First-principles data

HSE predicts that an As substitutional on Te in CuLaOTe [#129] (1 in 8) has a computed largest energy gap near the Fermi level of 1.995 eV and a computed gap between the highest occupied and lowest unoccupied levels of 0.000 eV. Measurements on undoped CuLaOTe (P4/nmm) find a band gap of 2.31 eV (298 K, bulk sample). HSEsol gives an I substitutional on Cl in Cs4HClBr2 [#10] (1 in 4) a computed largest energy gap near the Fermi level of 4.150 eV and a computed gap between the highest occupied and lowest unoccupied levels of 4.150 eV. HSE gives a neutral As-on-P antisite (site 2 of 7) in In5Al3P7As [R3m] (64-atom cell) a computed largest energy gap near the Fermi level of 1.463 eV and a computed gap between the highest occupied and lowest unoccupied levels of 1.463 eV. r2SCAN+D3(BJ) predicts that a neutral I-site vacancy (site 3 of 3) in ordered MgBr0.5I1.5 [#6] (24-atom cell) has a computed largest energy gap near the Fermi level of 2.347 eV and a computed gap between the highest occupied and lowest unoccupied levels of 0.975 eV. TASK predicts that a P substitutional on S (next to 1 Hf and 2 Sn) in a sheet of SnHfS4 (12.5% P) has a computed largest energy gap near the Fermi level of 0.888 eV and a computed gap between the highest occupied and lowest unoccupied levels of 0.888 eV. HSE predicts that Zn2MgO3 [#11] has a computed largest energy gap near the Fermi level of 3.662 eV and a computed gap between the highest occupied and lowest unoccupied levels of 3.662 eV. As measured, Zn2MgO3 (alloy, P63mc) has a band gap of 3.99 eV (film, optical transmission). r²SCAN gives a neutral F-site vacancy (3-fold site) in Cs2SbOF5 [#107] (36-atom cell) a computed largest energy gap near the Fermi level of 1.619 eV and a computed gap between the highest occupied and lowest unoccupied levels of 1.447 eV. HSE gives a neutral O-site vacancy (site 3 of 3) in TlPO3 [#14] (40-atom cell) a computed largest energy gap near the Fermi level of 4.890 eV and a computed gap between the highest occupied and lowest unoccupied levels of 4.890 eV. r2SCAN+D3(BJ) predicts that an I substitutional on S in Se2S [#5] (1 in 18) has a computed largest energy gap near the Fermi level of 0.887 eV and a computed gap between the highest occupied and lowest unoccupied levels of 0.000 eV. GW (G0W0@r2SCAN) predicts that a neutral O interstitial in CaAlSiN3 [P21] (36-atom cell) has a computed largest energy gap near the Fermi level of 5.588 eV and a computed gap between the highest occupied and lowest unoccupied levels of 5.588 eV. Experimentally, undoped CaAlSiN3 (alloy, Cmc21) has a band gap of 5.0 eV. HSE gives a neutral S interstitial in Cd2MgS2Se [#8] (36-atom cell) a computed largest energy gap near the Fermi level of 2.120 eV and a computed gap between the highest occupied and lowest unoccupied levels of 2.120 eV. DD-PBE0 predicts that TiCa2O4 [#70] has a computed largest energy gap near the Fermi level of 6.429 eV and a computed gap between the highest occupied and lowest unoccupied levels of 6.429 eV. GGA-PBEsol gives an Ag substitutional on Mg in Bi2MgSrCs2 [#115] (1 in 4) (remark: doubtful: the moment doesn't fit the electron count, so bands are partly filled on this k-mesh) a computed largest energy gap near the Fermi level of 0.574 eV and a computed gap between the highest occupied and lowest unoccupied levels of 0.000 eV. PBEsol+D3(BJ) gives Sr2SiS4 [#11] a computed largest energy gap near the Fermi level of 2.821 eV and a computed gap between the highest occupied and lowest unoccupied levels of 2.821 eV. Experiment gives it a band gap of 4.35 eV (monoclinic P21/m, powder, diffuse reflectance). HISS gives a neutral Se-site vacancy (site 8 of 8) in ordered Cd0.625Zn0.375Se [#8] (32-atom cell) a computed largest energy gap near the Fermi level of 1.974 eV and a computed gap between the highest occupied and lowest unoccupied levels of 1.974 eV. M06-SX gives substitutional Ge in BC8 Si (1 in 64) (remark: doubtful) a computed largest energy gap near the Fermi level of 0.210 eV and a computed gap between the highest occupied and lowest unoccupied levels of 0.210 eV. Measurements on undoped Si (BC8, Ia-3) find a band gap of 0.03 eV (direct).